Computed values

crystal; space group; case; method; result; experiment
WP2; C2/m; -3% biaxial strain in the (100) plane; DFT-r2SCAN; "cell parameter a 8.532 Å; b lattice parameter 3.094 Å; cell parameter along the c axis 7.251 Å; mass density 9.657 g/cm³; mean nearest-neighbor separation 2.367 Å; d_min(P–first shell) 2.185 Å"; "WP2 (alpha, monoclinic OsGe2-type, C2/m): a = 8.49, b = 3.162, c = 7.456 Å (single crystal, single-crystal X-ray diffraction, on the paper's own axes); unstrained WP2 (α, C2/m): density 9.3 g/cm³"
half-Heusler ScAuSn; -; -; DFT-PBEsol; "cell parameter a 6.414 Å; mass density 9.078 g/cm³; mean nearest-neighbor separation 2.777 Å; d_min(Au–first shell) 2.777 Å; first-shell Au bond distance (max.) 2.777 Å"; a = 6.419 Å (MgAgAs type)